Calculated properties

crystal & symmetry & system & method & volume per atom [Å³/atom] & measured \\
\hline
AuCu2 & P-3m1 & -2% uniaxial strain along [0001] & LDA & 13 & - \\
hexagonal SnTe (tin(II) telluride) & P-6m2, No. 187 & - & SevenNet-l3i5 (machine-learned potential) & 33 & SnTe (Fm-3m): volume 31.55 Å³/atom (diffraction) \\
rock salt magnesia & - & - & r2SCAN & 9 & volume 9.35 Å³/atom (300 K, diffraction) \\
cubic SrSeO4 (strontium selenate) & F-43m, No. 216 & - & SevenNet-0 (machine-learned potential) & 18 & SrSeO4 (P21/c): volume 14.52 Å³/atom (diffraction) \\
PbGeTi2O6 & P4/mmm & at 10 GPa & PBEsol & 11 & - \\
orthorhombic FeCo2Ni4Ag & Pmm2, No. 25 & - & PBEsol & 11 & - \\
orthorhombic CdMgSSe & Pmm2, No. 25 & - & LDA & 25 & - \\
hexagonal Ge3Si3N8 & P-6, No. 174 & P = 10 GPa & MACE-MPA-0 (machine-learned potential) & 11 & - \\
tetragonal GeCuPF & P4/mmm, No. 123 & - & PBEsol & 15 & - \\
monoclinic MgCd2ZnS4 & Pm, No. 6 & (001) biaxial strain, ε = +1.2% & PET-OMat-S (machine-learned potential) & 24 & - \\
MnS & P63/mmc & at 2 GPa & MACE-MPA-0 (machine-learned potential) & 15 & MnS (F-43m) at ambient pressure: volume 21.95 Å³/atom (diffraction) \\
MgZnNI & R3m & at 12 GPa & r2SCAN+SOC & 15 & - \\